Simulation summary

PBE run on CWZr (P3m1) finished: resistivity times mean free path, ρλ (in the basal plane) = 50.33 10⁻¹⁶ Ω m², resistivity times mean free path, ρλ (along c) = 47.69 10⁻¹⁶ Ω m²
PBEsol run on MoNbRuTi (F-43m) finished: elastic constant C44 = 78.75 GPa, Drude plasma energy (mean over directions) = 5.764 eV, resistivity times mean free path, ρλ (mean over directions) = 7.403 10⁻¹⁶ Ω m², Poisson's ratio (Hill average) = 0.313, longitudinal speed of sound in a polycrystal = 6.252 km/s, transverse speed of sound in a polycrystal = 3.264 km/s
PBEsol run on wurtzite BP, under 2 GPa finished: bulk modulus = 177 GPa; vs observed: BP (F-43m) at ambient pressure: bulk modulus 173 GPa
SCAN run on rock salt CHf finished: density of states within about 0.2 eV of the Fermi level = 0.123 states/eV per atom
PBE+D3(BJ) run on AlB3N4 (P-4m2), -2.25% biaxial strain in the (100) plane, other dimensions held finished: energy relative to the unstrained cell = 20.27 meV/atom, mean in-plane stress, positive in tension = -21.51 GPa
LDA run on Cd3Se2Te (P-3m1) finished: volume = 23 Å³ per atom
LDA run on rock salt CaTe (Fm-3m) finished: Poisson's ratio (Hill average) = 0.243, longitudinal speed of sound in a polycrystal = 4.192 km/s, transverse speed of sound in a polycrystal = 2.442 km/s, elastic Debye temperature = 259.3 K
PBEsol run on HfN4V2Zr (Cmmm) (remark: not the ground state) finished: volume = 10 Å³ per atom
r2SCAN run on CaCAs2 (R-3m) finished: volume = 30 Å³ per atom
PET-OMAD-S (machine-learned potential) run on perovskite-type YRh3B (Pm-3m) (remark: without LO-TO splitting) finished: highest zone-center phonon = 529 cm⁻¹
PBEsol run on hexagonal close-packed Ti, under 12 GPa finished: lowest optical phonon at the zone centre (negative if imaginary) = 118.0 cm⁻¹, resistivity from phonons at 300 K (in the basal plane) = 46.23 μΩ cm, resistivity from phonons at 300 K (along c) = 41.93 μΩ cm, electron-phonon coupling constant λ = 0.660, electrons' mean free path at 300 K = 2.741 nm; vs observed: Ti (P63/mmc) at ambient pressure: resistivity 48 μΩ cm (single crystal, along c, 273 K), electron–phonon coupling constant 0.38 (by McMillan's formula, from Tc and Debye temperature, mu* = 0.13); Ti (hcp (α), P63/mmc) at ambient pressure: resistivity 46.9 μΩ cm (single crystal, in the basal plane, 300 K)
PET-OMat-S (machine-learned potential) run on rock salt HfN (Fm-3m), under 10 GPa finished: volume = 11 Å³ per atom; vs observed: HfN (Fm-3m) at ambient pressure: volume 11.53 Å³/atom (diffraction)
r2SCAN run on Al2C2Ti3W (P3m1) finished: bulk modulus = 167 GPa
PET-OMAD-S (machine-learned potential) run on C3Ti2Zr (I4/mmm) finished: elastic constant C44 = 131.2 GPa, Poisson's ratio (Hill average) = 0.228, longitudinal speed of sound in a polycrystal = 8.889 km/s, transverse speed of sound in a polycrystal = 5.275 km/s, elastic Debye temperature = 783.1 K
PBEsol run on antifluorite Na2O finished: shear modulus (Hill average) = 32.10 GPa, Young's modulus (Hill average) = 78.92 GPa, elastic constant C11 = 107.8 GPa, elastic constant C12 = 18.96 GPa, elastic constant C44 = 25.76 GPa
LDA run on RuO2 (P42/mnm) finished: volume = 10 Å³ per atom; vs observed: volume 10.46 Å³/atom (diffraction)
SevenNet-0 (machine-learned potential) run on Ag2AuIn (P4/mmm) finished: bulk modulus = 90 GPa
PBEsol run on O4SiTi (F-43m) finished: volume = 21 Å³ per atom
SevenNet-0 (machine-learned potential) run on wurtzite SiGe (P63mc), -1.6% biaxial strain in the (0001) plane finished: volume = 22 Å³ per atom
PET-OMAD-S (machine-learned potential) run on NNbTa (P4/nmm) finished: formation energy = -0.9 eV per atom
PBE run on AlSb finished: volume = 30 Å³ per atom; vs observed: volume 28.86 Å³/atom (diffraction)
MEAM (force field) run on alpha-Ca, (001) biaxial strain, ε = -4.5% finished: volume = 42 Å³ per atom; vs observed: unstrained Ca (Fm-3m): volume 43.63 Å³/atom (299 K, diffraction)
PBEsol run on TiRhAl2 (P-6m2) finished: formation energy = -0.5 eV per atom
PBEsol run on fluorite-type AuGa2 finished: density of states within about 0.2 eV of the Fermi level = 0.307 states/eV per atom, mean Fermi velocity = 11.19 10⁵ m/s, shear modulus (Hill average) = 19.02 GPa, Young's modulus (Hill average) = 53.20 GPa, elastic constant C11 = 102.7 GPa, elastic constant C12 = 79.48 GPa
PBEsol run on rock salt CTa finished: density of states within about 0.4 eV of the Fermi level = 0.310 states/eV per atom, Drude plasma energy (mean over directions) = 8.287 eV, resistivity times mean free path, ρλ (mean over directions) = 6.964 10⁻¹⁶ Ω m²; vs observed: plasma energy 7.9 eV (fit to optical phase data)
PBEsol+D3(BJ) run on K3P (Fm-3m) (remark: doubtful) finished: hole mass (harmonic mean over directions) = 1.096 m_e
PBEsol run on rock salt CaSe, under uniaxial strain of +1.5% in the [001] direction finished: bulk modulus = 50 GPa; vs observed: unstrained CaSe (Fm-3m): bulk modulus 52 GPa (298 K, isothermal)
r2SCAN run on Au2Bi (Fd-3m) finished: volume = 22 Å³ per atom; vs observed: volume 20.87 Å³/atom (diffraction)
r2SCAN run on zinc-blende ZnS (F-43m) finished: volume = 20 Å³ per atom; vs observed: volume 19.84 Å³/atom (diffraction)
r2SCAN run on AgAl3 (I4/mmm) finished: resistivity from phonons at 300 K (in the basal plane) = 5.732 μΩ cm, resistivity from phonons at 300 K (along c) = 6.352 μΩ cm, electron-phonon coupling constant λ = 0.520, electrons' mean free path at 300 K = 11.95 nm
r2SCAN run on hcp Hf finished: density of states within about 0.2 eV of the Fermi level = 0.670 states/eV per atom, Drude plasma energy (mean over directions) = 4.288 eV, Drude plasma energy (in the basal plane) = 4.218 eV, Drude plasma energy (along c) = 4.423 eV, resistivity times mean free path, ρλ (mean over directions) = 14.03 10⁻¹⁶ Ω m², resistivity times mean free path, ρλ (in the basal plane) = 15.13 10⁻¹⁶ Ω m²
PBEsol run on bcc Li, under 0.5 GPa finished: phonon-limited resistivity at 300 K = 11 μΩ cm; vs observed: Li (bcc, Im-3m) at ambient pressure: resistivity 8.6 μΩ cm